DFT results

crystal & symmetry & system & functional & remark & result & experimental value \\
\hline
CaZnAs & C2/m, #12 & - & hybrid DFT (HSE06) & - & calculated energy band gap 0.84 eV & - \\
beryllium oxide & P6$_{3}$/m, #176 & - & DFT (PBEsol) & doubtful: two programs disagree under PBEsol & linear CTE α$_{avg}$ (300 K) 3.670 ppm/K; Grüneisen coefficient at a temperature of 300 K 0.696 & BeO (bromellite, P63mc): Grüneisen parameter 1.27 (298 K); BeO (wurtzite, P63mc): linear thermal expansion coefficient 9 10⁻⁶/K (ceramic) \\
NiAs-type IrSn & P6$_{3}$/mmc, #194 & +1.5% equibiaxial strain in (11$\bar{2}$0), other strain components zero & DFT (r2SCAN) & - & density of electronic states g(E) within roughly 0.2 eV on either side of the Fermi level 0.371 states/eV per atom; mean carrier speed at the Fermi energy 8.227 10⁵ m/s; strain energy E$_{s}$ 10.39 meV per atom; average in-plane normal stress (+ tensile, − compressive) 5.477 GPa & - \\
HfIr$_{5}$Al$_{4}$ & P4/mmm, #123 & - & r²SCAN+SOC & - & density of electronic states g(E) within roughly 0.2 eV on either side of the Fermi level 0.189 states/eV per atom & - \\
In$_{2}$Ga$_{5}$AlAs$_{8}$ & P3m1, #156 & - & PET-MAD-S 1.6 (machine-learned potential) & - & min. optical phonon freq. at Γ (imag. as negative) 27.19 cm^-1; average κ$_{L}$ at 300 K 16.65 W m⁻¹ K⁻¹; in-plane (⊥ c) lattice thermal conductivity at 300 K 20.10 W m⁻¹ K⁻¹; lattice thermal conductivity parallel to c (300 K) 9.743 W m⁻¹ K⁻¹; average κ$_{L}$ at 300 K (isotopically pure) 16.86 W m⁻¹ K⁻¹ & - \\
TiPd$_{2}$ & I4/mmm, #139 & under uniaxial strain of +3% in the [100] direction & DFT (PBEsol) & - & density of electronic states g(E) within roughly 0.2 eV on either side of the Fermi level 0.577 states/eV per atom; mean carrier speed at the Fermi energy 3.610 10⁵ m/s; uniaxial tensile stress (negative in compression) -2.245 GPa & - \\
Na$_{2}$Li$_{2}$CaP$_{2}$ & R$\bar{3}$m, #166 & - & DFT (PBEsol) & without LO-TO splitting & highest optical phonon frequency at Γ 411 cm^-1 & - \\
CoSbS$_{4}$ & C2/m, #12 & cell parameters taken from CoAsS$_{4}$ & HSEsol & - & calculated lowest direct band-gap energy E$_{dir}$ 1.790 eV & - \\
NiCu$_{3}$ & Pmmm, #47 & - & DFT (PBEsol) & - & formation energy per atom 0.01 eV per atom & - \\
CdGa$_{2}$PbAs$_{4}$ & I$\bar{4}$2m, #121 & - & PBE0-1/3 & - & calculated lowest direct band-gap energy E$_{dir}$ 1.198 eV & - \\
InAl$_{2}$NAs$_{2}$ & Imm2, #44 & - & DFT (PBEsol) & - & volume 19.6 Å^3/atom & - \\
SiTe & F-43m & - & rev-vdW-DF2 & - & density of electronic states g(E) within roughly 0.2 eV on either side of the Fermi level 0.445 states/eV per atom; mean carrier speed at the Fermi energy 5.026 10⁵ m/s; total-energy difference E − E_Cmc21 565.2 meV per atom & - \\
Mo$_{2}$AlC & P6$_{3}$/mmc, #194 & cell parameters taken from Ta$_{2}$AlC & DFT (r2SCAN) & without LO-TO splitting & highest optical phonon frequency at Γ 592 cm^-1 & - \\
Zr2Te3SeCl4 & Cm & +1.5% shear strain between [100] and [010] & PET-MAD-S 1.6 (machine-learned potential) & - & min. optical phonon freq. at Γ (imag. as negative) 43.80 cm^-1 & - \\
K$_{3}$LuBr$_{6}$ & C2/m, #12 & - & DFT (PBEsol) & without LO-TO splitting & highest optical phonon frequency at Γ 167 cm^-1 & - \\
Ga$_{5}$AlN$_{6}$ & P31m, #157 & - & r²SCAN-L & - & calculated lowest direct band-gap energy E$_{dir}$ 2.439 eV & - \\
ZrGaZn$_{2}$ & I4/mmm, #139 & - & hybrid DFT (HSE06) & - & volume 17.2 Å^3/atom & - \\
SrCaO$_{2}$ & I4$_{1}$/amd, #141 & under uniaxial strain of -3% in the [110] direction & DFT (PBEsol) & - & min. optical phonon freq. at Γ (imag. as negative) 134.1 cm^-1; relative permittivity ε$_{r}$ (electronic contribution, averaged over directions) 3.882; orientationally averaged refractive index in the long-wavelength limit 1.970 & - \\
SnSiO4 & Cmmm & at 5 GPa & DFT (PBEsol) & - & min. optical phonon freq. at Γ (imag. as negative) 120.8 cm^-1; average κ$_{L}$ at 300 K 35.49 W m⁻¹ K⁻¹; average κ$_{L}$ at 300 K (isotopically pure) 37.02 W m⁻¹ K⁻¹ & - \\
TaNbRu$_{4}$Ni$_{2}$ & I4/mmm, #139 & - & HISS & - & density of electronic states g(E) within roughly 0.2 eV on either side of the Fermi level 0.444 states/eV per atom & - \\
Heusler NbCo2Al & Fm-3m & +1.6% biaxial strain in the (001) plane, other dimensions held & rSCAN & - & net magnetic moment μ 0.50 Bohr magnetons per atom & unstrained NbCo2Al (Fm-3m): saturation moment per atom 0.3375 μB \\
SrCaPb$_{2}$TeS$_{3}$ & Pm, #6 & - & evGW0@r²SCAN & - & calculated energy band gap 2.47 eV & - \\
RbNaCd2P2 & P4mm & - & DFT (r2SCAN) & doubtful & directionally averaged hole effective mass (harmonic mean) 0.551 m₀ & - \\
RbLiZnF$_{6}$ & P312, #149 & under uniaxial strain of -1.5% in the [0001] direction & DFT (r2SCAN) & - & a-axis lattice constant 5.150 Å; unit-cell edge length c 6.002 Å; D$_{calc}$ 3.273 g/cc; average nearest-neighbour interatomic distance 1.993 Å; smallest first-neighbour distance of zinc 1.885 Å; distance from zinc to the furthest atom in its first coordination sphere 1.885 Å & - \\